## chalcopyrite AgAlS2 (I-42d), (110) biaxial strain, ε = +2.4%
DD-RSH-CAM results
calculated E_g^dir: 3.597 eV
measured: unstrained AgAlS2 (I-42d): band gap 3.13 eV (single crystal, room-temperature gap)

## NbCoSi (F-43m), +4.5% uniaxial strain along [111], other dimensions held
rSCAN results
calculated E_g^dir: 1.286 eV

## MgSiSe3 (R-3)
N12-SX results
calculated E_g^dir: 1.944 eV

## MgCdZn3O5 (Imm2)
HISS results
calculated E_g^dir: 3.113 eV
hole effective mass (harmonic mean over directions): 0.971 m₀